According to DFT-r2SCAN, TiTaMoSi6 (space group P2, monoclinic) has an average volume per atom of 13.9 Å^3/atom.
At the SevenNet-0 (machine-learned potential) level, CrNiAs (space group P-62m, hexagonal) shows an average volume per atom of 13.5 Å^3/atom. Measurements on it find a volume of 13.09 Å³/atom (diffraction).
At the RPBE level, ZnTe (space group F-43m) shows an average volume per atom of 30.6 Å^3/atom. As measured, it has a volume of 28.22 Å³/atom (diffraction).
At the DFT-PBEsol level, Cu2NiSn (space group Amm2, orthorhombic) shows an average volume per atom of 13.3 Å^3/atom. Measurements on Cu2NiSn (Fm-3m) find a volume of 13.26 Å³/atom (diffraction).
According to DFT-PBE, Ti5Nb (space group Pmmm, orthorhombic) (+2.4% biaxial strain in the (010) plane) has an average volume per atom of 17.5 Å^3/atom.
At the MACE-MPA-0+D3(BJ) (machine-learned potential) level, ordered In0.5Ga0.5Se0.5Te0.5 (space group R3m, rhombohedral) shows an average volume per atom of 29.6 Å^3/atom.
At the PET-MAD-S 1.6 (machine-learned potential) level, ordered Cd0.5Zn0.5Se (space group R3m, rhombohedral) shows an average volume per atom of 25.7 Å^3/atom.
At the DFT-r2SCAN level, Tl2CsScF6 (space group I4/m) (at 8 GPa) shows an average volume per atom of 17.4 Å^3/atom.